DFT results

Task: estimate the PET-MAD-S 1.6 (machine-learned potential) result for LiPdGa2 (Fm-3m) (+0.8% biaxial strain in the (001) plane).
Answer: average volume per atom 14.3 A^3/atom
As measured, unstrained LiPdGa2 (Fm-3m) has a volume of 13.87 Å³/atom (diffraction).

Task: estimate the PET-MAD-S 1.6 (machine-learned potential) result for TiTaNbN3 (Pmm2) (-1% uniaxial strain along [001]).
Answer: average volume per atom 10.4 A^3/atom